Calculated properties

Experimentally, Ag (fcc, Fm-3m) has a bulk modulus of 102 GPa (298 K, from elastic constants). Within DFT-PBEsol, 4H-Ag (P63/mmc) is found to have a bulk modulus of 118 GPa.
An atomically thin sheet of InSbSeTe₂ (fixed BiSbSeTe₂ cell) was studied in DFT-PBE (remark: doubtful), where its ionization energy equals 5.45 eV.
MgCd2SeTe2 (Cm) (+3% uniaxial strain along [010]) was studied in DFT-PBE, where its volume equals 33.9 Å³ per atom.
As measured, InSb (F-43m) has a volume of 33.85 Å³/atom (diffraction). rock-salt InSb was studied in SevenNet-0 (machine-learned potential), where its volume equals 28.9 Å³ per atom.
Within DFT-PBEsol, LiLaGeP₂ (Pmmm, orthorhombic) (fixed LiLaSnP₂ cell) is found to have a calculated band gap of 0.00 eV.
Within PW91, GaBP₂ (R3m, rhombohedral) is found to have an electron effective mass of 0.38 electron masses.
Within PBE+SOC, ordered Hf₀.₅Zr₀.₂₅Ti₀.₂₅O₂ (C222, orthorhombic) is found to have a volume of 13.7 Å³ per atom.
InGaSeTe (Ima2) (+2% biaxial strain in the (001) plane, other dimensions held) was studied in DFT-PBEsol, where its energy relative to the unstrained cell equals 4.709 meV/atom and its mean in-plane stress, positive in tension equals 1.427 GPa.
PbSiCSn (P3m1, trigonal) was studied in PET-MAD-S 1.6 (machine-learned potential) (remark: without LO-TO splitting), where its highest zone-center phonon equals 799 cm⁻¹.
C15 YAl₂ was studied in DFT-PBEsol, where its volume equals 19.8 Å³ per atom.
NiAl (P63/mmc) was studied in DFT (LDA) (remark: doubtful), where its mean Fermi velocity equals 6.006 10⁵ m/s.
As measured, unstrained LaMnSi2 (Cmcm) has a volume of 18.86 Å³/atom (293 K, diffraction). Within DFT-PBEsol, LaMnSi₂ (Cmcm, orthorhombic) (+1% biaxial strain parallel to (010)) is found to have a volume of 18.2 Å³ per atom.
Within HSEsol, Mg₄SnN₄ (P-43m, cubic) is found to have a calculated smallest direct gap of 1.754 eV.
AlB2As3 (P-6m2) was studied in PBE+D3 (remark: doubtful: it includes the strain energy of another functional's geometry), where its formation energy equals 0.27 eV per atom.
Within DFT-PBE, a sheet of GaSe is found to have a mean in-plane Young's modulus of the sheet of 65.47 N/m.
In the lab, unstrained MnSe (NaCl type, Fm-3m) shows a band gap of 2.5 eV. Within DFT-PBEsol, MnSe (P6₃/mmc, hexagonal) (+2.4% biaxial strain parallel to (11-20)) (remark: not the ground state) is found to have a calculated band gap of 0.00 eV.
PtPdS₄ (P2/m, monoclinic) was studied in DFT (LDA) (remark: doubtful: it includes the strain energy of another functional's geometry), where its formation energy equals -0.46 eV per atom.
Within DFT-PBE, ordered Au₂Sb₀.₅As₀.₅ (P4mm, tetragonal) (fixed Cu₄SbAs cell) is found to have a mean distance to the nearest neighbour of 2.470 Å and a mean distance from the Au site to its first shell of neighbours of 2.719 Å.
Ce₃ZrO₈ (C2/m, monoclinic) (+0.75% biaxial strain parallel to (100)) was studied in DFT-PBEsol, where its lattice constant a equals 12.32 Å, its lattice constant b equals 3.801 Å, its lattice constant c equals 6.561 Å, its density equals 7.021 g/cm³, its mean distance to the nearest neighbour equals 2.248 Å and its shortest distance from O to its first shell of neighbours equals 2.201 Å.
In the lab, ZnGeAs2 (I-42d) shows a volume of 22.40 Å³/atom (diffraction). ZnGeAs₂ (R3m, rhombohedral) was studied in PBE+D3(BJ), where its volume equals 23.0 Å³ per atom.
When unstrained BaZrO3 (cubic perovskite, Pm-3m) is measured, the smallest direct gap is 4.89 eV (UV-visible transmittance). Within HSEsol, cubic perovskite BaZrO₃ (uniaxial [111] strain of +0.8%) is found to have a calculated smallest direct gap of 4.882 eV.
Within rigid-ion Morse (force field), Mg4SnSiO8 (P3m1) (+1.5% uniaxial strain along [0001]) is found to have a volume of 11.7 Å³ per atom.
ordered CuI₀.₂₅Cl₀.₇₅ (P-43m, cubic) (-1% biaxial strain parallel to (111)) was studied in GFN1-xTB (tight binding), where its calculated band gap equals 1.82 eV.
CoMnV₂O₇ (C2, monoclinic) (uniaxial [010] strain of -1.5%) was studied in DFT-PBEsol, where its magnetic moment equals 0.69 μB per atom.
Within DFT-PBE, PdSi (P2₁3, cubic) (remark: without LO-TO splitting) is found to have a highest zone-center phonon of 255 cm⁻¹.
PbSi₅ (P3m1, trigonal) was studied in DFT (LDA), where its density of states within about 0.2 eV of the Fermi level equals 0.159 states/eV per atom.
ordered Sc₀.₅Al₀.₅N (P-6m2, hexagonal) was studied in GW (G₀W₀@PBEsol), where its calculated smallest direct gap equals 2.716 eV.
RbMn₃TaO₉ (P-6c2, hexagonal) was studied in DFT-r2SCAN, where its calculated gap between filled and empty bands at the mesh's k-points, which can be wider than the band gap (0 if under 0.1 eV) equals 0.41 eV.
FeCo5Pt6 (Cmmm) (-1.5% biaxial strain in the (001) plane) was studied in DFT-PBE, where its volume equals 13.3 Å³ per atom.
ordered GeS₀.₂₅Se₀.₅Te₀.₂₅ (Pm, monoclinic) (+2% (001) biaxial strain, out-of-plane dimension fixed) was studied in rev-vdW-DF2, where its electron effective mass equals 0.22 electron masses.
Within DFT-PBEsol, Ta₂NbC₃ (P-6, hexagonal) is found to have a formation energy of -0.12 eV per atom.
Within DFT (LDA), Fe₃CoMnNi (P4mm, tetragonal) (fixed Fe₃CoPtNi cell) is found to have a density of states within about 0.2 eV of the Fermi level of 1.545 states/eV per atom, a spin polarisation near the Fermi level of -15.78 % and a largest spin moment on one atom of 2.615 μB.